Calculated properties

Na₃Fe₃MnO₈ in R-3m | r²SCAN | largest spin moment on one atom: 4.120 μB
shandite Co₃Sn₂S₂, +1% (0001) biaxial strain, out-of-plane dimension fixed | PBE+rVV10L+U | largest spin moment on one atom: 1.183 μB [expt.: unstrained Co3Sn2S2 (rhombohedral shandite, R-3m): ordered moment = 0.3 μB (for Co, earlier transport measurements as cited)]